Simulation summary

When the (11-20) surface of Si2CGe (R3m) (5.0 Å film) is calculated with DFT (LDA), the mean distance to the closest neighbouring atom is 1.983 Å, the slab thickness d between the centres of the outermost atoms is 4.643 Å and the shortest interatomic distance is 1.792 Å.
We ran DFT (r2SCAN) on rock-salt KCl (Fm-3m) and found that its V/N is 31.1 Å^3/atom. Measurements on it find a volume of 31.15 Å³/atom (diffraction).
We ran PBE+rVV10L on Mn9AgIr2N3 (P-3m1) and found that its N(E) within ~0.4 eV of EF is 0.951 states/eV per atom, its spin polarization near the Fermi level is 25.12 % and its largest single-site spin moment (m_max) is 2.994 μ_B.
We ran DFT (PBE) on a (0 1 0)-oriented surface of ScGaAlN3 (Imm2) (4.4 Å film) and found that its ionization potential (IP) is 4.41 eV.